AlBNP (P3m1), +1% uniaxial strain along [11-20] / LDA / computed band gap 1.1 eV
strontium chloride SrCl2 (Pnnm) / GGA-PBEsol / bulk modulus B0 11 GPa [observed: SrCl2 (Fm-3m): bulk modulus = 34.3 GPa (195 K, from ultrasonic pulse-echo elastic constants)]
Ru2Pt intermetallic (P-3m1) / GGA-PBEsol / electronic density of states near the Fermi level (within about 0.2 eV) 1.026 states/eV per atom / mean Fermi speed 5.212 10⁵ m/s / Hill-averaged shear modulus GH 172.8 GPa / Hill Young's modulus EH 438.5 GPa / c11 598.0 GPa / c12 215.2 GPa
titanium molybdenum carbide TiMoC (P3m1) / r²SCAN+SOC / electronic density of states near the Fermi level (within about 0.2 eV) 0.452 states/eV per atom / mean Fermi speed 2.019 10⁵ m/s